crystal; space group; functional; atomic volume [Å3/atom]; experimental value
Bi₂Se₂S; Pnma, orthorhombic; r2SCAN meta-GGA; 28.1; -
HfBr₂; P6₃/mmc, hexagonal; HSE06+D3; 22.9; -
La₂InO₂; I4/mmm, tetragonal; r2SCAN meta-GGA; 23.8; -
Sc2ON; P4/nmm; r2SCAN meta-GGA; 11.2; -
HgZnSnTe₄; I-4, tetragonal; r2SCAN+rVV10; 33.4; -
Bi₆O₆TeBr₄; R-3m, rhombohedral; HSE06 hybrid DFT; 23.8; -
Sm₃VO₇; P2₁/c, monoclinic; r2SCAN meta-GGA; 14.4; -
Ti₃GeN; Cmcm, orthorhombic; r2SCAN meta-GGA; 13.4; -
ZnSnN₂; P-4m2, tetragonal; r2SCAN meta-GGA; 13.5; -
Ga₂Si₂O₇; P2₁/c, monoclinic; HSE06 hybrid DFT; 11.0; -
In₄SbTe₃; Pm-3m, cubic; r2SCAN+rVV10; 29.0; -
Cu₇Cd₆; I-43m, cubic; r2SCAN meta-GGA; 15.6; -
Mn3Pt; P63/mmc; r2SCAN meta-GGA; 14.6; Mn3Pt (Pm-3m): volume 14.08 Å³/atom (diffraction)
Y₃Zn₂Al₂Si₄P; R3m, rhombohedral; r2SCAN meta-GGA; 20.3; -
AgCdP; F-43m, cubic; r2SCAN meta-GGA; 20.3; -
PbSn₂PoTe₂; Pnma, orthorhombic; r2SCAN+rVV10; 33.5; -
CsKMgBr₂Cl₂; Pmc2₁, orthorhombic; r2SCAN meta-GGA; 31.6; -
Ba₃Al₂Sb₄; C2/m, monoclinic; HSE06 hybrid DFT; 36.6; -
ordered In₀.₅Ga₀.₅O; I4/mcm, tetragonal; HSE06+D3; 14.5; -
Cs₅Ta₄ReOF₂₈; P1, triclinic; r2SCAN+rVV10; 17.6; -
Cu₃Sn₂Si₃P₆; I-43m, cubic; r2SCAN+rVV10; 17.8; -
Ag₂BeSiS₄; I-4, tetragonal; r2SCAN meta-GGA; 19.1; -
Mg₂ZnSe₆; P2₁/c, monoclinic; r2SCAN+rVV10; 21.9; -
Ca3Mg2Al4Si4P2; C2/m; r2SCAN meta-GGA; 21.3; -
Fe₂Co₃Al; I4/mmm, tetragonal; r2SCAN meta-GGA; 11.4; -
MnFeNi₂B₃; Pnma, orthorhombic; r2SCAN meta-GGA; 8.5; -
Bi₂FeGaO₆; R3, rhombohedral; r2SCAN+U; 12.4; -
ScAl₂₀N₁₉; P3m1, trigonal; r2SCAN meta-GGA; 11.0; -
Ba3Ru2O10; P-1; r2SCAN meta-GGA; 15.3; -
ScVC2; R-3m; r2SCAN meta-GGA; 10.4; -
AgTe₂; Pa-3, cubic; r2SCAN+rVV10; 28.1; -
HgInGaTe₄; P2₁2₁2₁, orthorhombic; r2SCAN+rVV10; 33.2; -